crystal; space group; system; theory; remark; result; experimental value
ScPb2TaO6; P4/mmm; at 8 GPa; PBEsol; doubtful; mean electron mass 0.42 m_e; -
IrPt2Ge4; C2/m; -; PET-OMAD-S (machine-learned potential); -; energy of formation -0.41 eV/atom; -
Y2SeO6; I-42m; constrained to the Y2SO6 lattice; evGW@r²SCAN; -; theoretical band gap 7.53 eV; -
Ga3B4N6As; R3m; -; vdW-DF-C09; -; density of states within about 0.4 eV of the Fermi level 0.035 states/eV per atom; -
Cd3Hg2S3Te2; I-4m2; -1.2% axial strain in the [001] direction; HSE06; -; theoretical band gap 0.75 eV; -
3R-TaS2; -; biaxial ε∥ = +0.5%, (0001) plane; LDA; -; volume 18.1 Å³/atom; unstrained TaS2 (Fmm2): volume = 35.06 Å³/atom (diffraction)
Mg2Ti2Ir2InAl; P-4m2; +1% biaxial strain in the (001) plane, other dimensions held; MVS; doubtful; mean electron mass 1.04 m_e; -
AgCuCl6; R-3; at 4.5 GPa; SCAN+rVV10; -; density of states within about 0.2 eV of the Fermi level 0.824 states/eV per atom; -
Zr2Ag2In3Sn; Fmmm; -; HSE06; -; density of states within about 0.2 eV of the Fermi level 0.289 states/eV per atom; -
Al3In2P2Sb3; Cm; -; PET-OMat-S (machine-learned potential); -; elastic Debye temperature 281.7 K; -
RbBaCl3; R-3; constrained to the RbPbCl3 lattice; HSE06; -; "theoretical smallest direct gap 6.746 eV; hole mass (harmonic mean over directions) 4.059 m_e"; -
ScCrMo4; C2/m; -; r2SCAN; -; density of states within about 0.2 eV of the Fermi level 0.750 states/eV per atom; -
Lu8Fe2InGa5; I4/mmm; -; r2SCAN; -; volume 20.3 Å³/atom; -
SnPbGe2; Cc; -; SevenNet-0 (machine-learned potential); -; bulk modulus 42 GPa; -
CoNi3Cu2; P-3m1; -; HSEsol; -; "density of states within about 0.4 eV of the Fermi level 0.347 states/eV per atom; spin polarisation near the Fermi level -29.77 %; largest spin moment on one atom 2.234 μB"; -
NbSn2; Fddd; +1.6% biaxial strain in the (001) plane; PET-OMat-S (machine-learned potential); -; "energy relative to the unstrained cell 6.768 meV/atom; mean in-plane stress, positive in tension 2.852 GPa"; -
Pt2Ag3; I4/mmm; -; HSE06; -; "density of states within about 0.2 eV of the Fermi level 0.306 states/eV per atom; shear modulus (Hill average) 43.99 GPa; Young's modulus (Hill average) 119.8 GPa; elastic constant C11 243.6 GPa; elastic constant C12 81.40 GPa; elastic constant C13 118.8 GPa"; -
Hf3C2N; P-3m1; -; RPA@r²SCAN; doubtful: it includes the strain energy of another functional's geometry; energy of formation -1.37 eV/atom; -
Pb5S2SeTe2; I4mm; at 1 GPa; PBEsol; -; volume 29.1 Å³/atom; -
ScPt5As; P4/mmm; -; OFR2; -; theoretical band gap 0.00 eV; -
MnCoGe; P63/mmc; -0.75% axial strain in the [11-20] direction; r2SCAN; -; theoretical band gap 0.00 eV; -
Ag3PS4; P-43m; -; vdW-DF-cx; -; "longitudinal speed of sound in a polycrystal 4.028 km/s; transverse speed of sound in a polycrystal 1.532 km/s; elastic Debye temperature 185.6 K"; -
Ni4SnSb; P4mm; -; r2SCAN; -; density of states within about 0.2 eV of the Fermi level 0.659 states/eV per atom; -
BaCaZnSe3; Cm; -; r2SCAN; -; "hole mass (harmonic mean over directions) 0.593 m_e; energy relative to the Cmcm order 90.86 meV/atom"; -
LuCo; Pm-3m; -; PET-OMat-S (machine-learned potential); -; volume 17.3 Å³/atom; -
Nb2Al; I4/mmm; -; PET-OMAD-S (machine-learned potential); -; "shear modulus (Hill average) 45.32 GPa; Young's modulus (Hill average) 122.4 GPa; elastic constant C11 185.1 GPa; elastic constant C12 147.4 GPa; elastic constant C13 91.81 GPa; elastic constant C33 196.6 GPa"; -
SnCdSeTe; P21/m; constrained to the SnGeSeTe lattice; rev-vdW-DF2; -; "mean distance to the nearest neighbour 2.805 Å; mean distance from the Cd site to its 3 nearest neighbours 2.732 Å"; -
Y3Co4As4; Immm; -; r²SCAN+rVV10; -; density of states within about 0.4 eV of the Fermi level 0.633 states/eV per atom; -
Ag3SiTe4; Pmn21; -; PBEsol; -; theoretical band gap 0.00 eV; -
PbBi2Te2Se2; P2/m; -1.5% axial strain in the [100] direction; N12-SX; -; theoretical band gap 0.75 eV; -
FeTeCl7; P1; -; rev-vdW-DF2; -; energy of formation -0.80 eV/atom; -
CaAs2O4; I4/mmm; -; r2SCAN; -; volume 13.0 Å³/atom; -